Calculated properties

According to PBE, HfTiSbP in P6̄m2 (P3m1 order with 5% unlike pairs) has a ΔHf of -0.95 eV per atom.
According to PBEsol, Ge₃As₄ in P4̄3m has a polycrystalline longitudinal sound velocity of 4.317 km s⁻¹, an isotropic aggregate VS of 2.447 km s⁻¹ and an elastic-constant Debye temperature TD of 283.6 K.
According to HSE06, In₂GaAs₃ in P3m1 has a calculated direct gap Eg,dir of 0.381 eV.
At the PBEsol level, PdNi3Ge4 in Pm (-0.75% uniaxial strain along [001]) shows a volume of 13.8 Å3/atom.
When LiAsSe2 (Cc) is measured, the band gap is 1.11 eV (powder). At the GW (G₀W₀@PBE) level, β-LiAsSe₂ shows a calculated direct gap Eg,dir of 1.253 eV.
At the HSE03 level, CaMg₂Bi₂ in P3̄m1 shows a calculated energy band gap of 0.99 eV.
In the lab, CdSe (P63mc) shows a bulk modulus of 53 GPa. At the RPBE level, wurtzite CdSe in P63mc shows a K0 of 40 GPa.
At the PBEsol level, KAlTe₂ in I4/mcm (-1% biaxial strain in the (001) plane) shows a volume of 30.7 Å3/atom.
At the LDA level, Li8VO6 in R-3 (at 2.5 GPa) shows a calculated energy band gap of 0.00 eV.
According to PET-OMat-S (machine-learned potential), NiCuAl2 in Imm2 (remark: without LO-TO splitting) has a highest optical phonon frequency at Γ of 379 cm^-1.
According to BLYP, NbMo₃C₂N₂ in Pm (-2.4% biaxial strain in the (010) plane) has an electronic DOS in a window of about ±0.2 eV centered on the Fermi energy of 0.324 states/eV per atom, a total energy per atom referenced to zero strain of 27.99 meV atom⁻¹ and a mean biaxial stress (tension positive) of -16.99 GPa.
According to SCAN, CsScHf₂O₆ in P4/mmm has a calculated direct gap Eg,dir of 2.424 eV.